Calculated properties

* Ag2As2CuFeO8 (P-4): HSE (remark: doubtful: it relaxed to a cell whose proportions differ from the given one's by over 8%) calculated band gap 1.62 eV
* Ru4V3Zn (R-3m): GGA-PBEsol calculated band gap 0.00 eV
* C (carbon) (R-3m), +1% uniaxial deformation along [0001]: DFT-LDA calculated band gap 0.00 eV [experimental value: unstrained C (diamond, Fd-3m): band gap = 5.4 eV (0 K)]
* C4N4NiZn (P4_2/mcm), 6 GPa: AM05 calculated band gap 2.77 eV
* Ag2Mn7Ru3 (P3m1): r²SCAN (remark: doubtful) calculated band gap 0.00 eV
* I2Br (C2), +0.5% uniaxial strain along [100]: GLLB-SC calculated band gap 2.16 eV
* N4Pb2TiZr (P4mm): HSE calculated band gap 1.12 eV
* IrMoNb2 (Fm-3m): SOGGA11 calculated band gap 0.00 eV
* Co7Hf2 (C2/m): r²SCAN calculated band gap 0.00 eV
* CaGa2Li2Y (P-3m1): HSE calculated band gap 0.00 eV
* MnGe (manganese monogermanide) (P2_13), +1.5% uniaxial deformation along [001]: HSE12s calculated band gap 0.00 eV [experimental value: unstrained MnGe (P213): band gap = 0 eV (a metal, no gap)]
* CdF6Sr2 (Cmce): r2SCANh calculated band gap 6.31 eV
* AlIn2Se2Te (Cm): vdW-DF3-opt1 calculated band gap 0.69 eV
* Cu8Ge (I4/mmm), +1% isotropic strain within the (001) plane: GGA-PBEsol calculated band gap 0.00 eV
* As2FeRhSr (C2): HISS calculated band gap 0.00 eV
* Nb2AlC MAX phase (P63/mmc), +1.2% shear strain between [1-100] and [11-20]: r²SCAN calculated band gap 0.00 eV [experimental value: unstrained Nb2AlC (P63/mmc): band gap = 0 eV (a metal, no gap)]
* Mo2NbS3Se3 (P3m1): HSE12 calculated band gap 0.00 eV
* S4SiZr (I4_1/amd), 2 GPa: evGW0@r2SCAN calculated band gap 2.79 eV
* Cl2Po (P4/mmm), initially P4/mmm: HISS calculated band gap 0.00 eV
* AlCr4PdS8 (F-43m), collinear uudd ordering: r²SCAN calculated band gap 0.00 eV
* Ni3Te4 (R-3m), at 20 GPa: WC calculated band gap 0.00 eV
* Ag2SiTe4Zn (I-4): HSE calculated band gap 1.56 eV
* epsilon-titanium monoxide: HSE12s calculated band gap 0.00 eV
* MnCo2Ge (Fm-3m), -2% biaxial strain in the (111) plane: HISS calculated band gap 0.00 eV [experimental value: unstrained MnCo2Ge (L21 Heusler, Fm-3m): band gap = 0 eV (metallic, no gap)]